Calculated properties

[PET-OMat-S (machine-learned potential)] MgCd4Se5 (I-4m2): mean atomic volume = 29 Å³ per atom
[PW91] LaNi2Si (R-3m): mean atomic volume = 18 Å³ per atom [experimental value: volume 17.63 Å³/atom (293 K, diffraction)]
[PBEsol] ScBi2FeO6 (R3), +1.2% uniaxial strain along [0001]: mean atomic volume = 13 Å³ per atom
[PBEsol] Rb4GaVF12 (P-3m1), -3% axial strain in the [0001] direction: mean atomic volume = 17 Å³ per atom
[PBEsol] Tl2PbSe3 (C2/m): mean atomic volume = 27 Å³ per atom
[PET-MAD-S 1.6 (machine-learned potential)] Al4C2Si (R3m): mean atomic volume = 14 Å³ per atom
[LDA] Ta (Fm-3m): mean atomic volume = 18 Å³ per atom [experimental value: Ta (P-421m): volume 18.44 Å³/atom (295 K, diffraction)]
[PET-OMAD-S (machine-learned potential)] Pb6S3SeTe2 (C2/m), biaxially strained by -0.5% in the (100) plane: mean atomic volume = 28 Å³ per atom
[LDA] rhombohedral Bi (R-3m), -1% biaxial strain in the (0001) plane: mean atomic volume = 33 Å³ per atom [experimental value: unstrained Bi (R-3m): volume 35.38 Å³/atom (diffraction)]
[PBE] La2YLuO6 (P3m1), P3m1 order with 10% unlike pairs: mean atomic volume = 15 Å³ per atom
[PBE] Ga4NPAs2 (Cm): mean atomic volume = 20 Å³ per atom
[SevenNet-l3i5 (machine-learned potential)] Pb3ZrTi2O9 (Pmm2) (remark: doubtful: it relaxed to a cell whose proportions differ from the given one's by over 8%): mean atomic volume = 14 Å³ per atom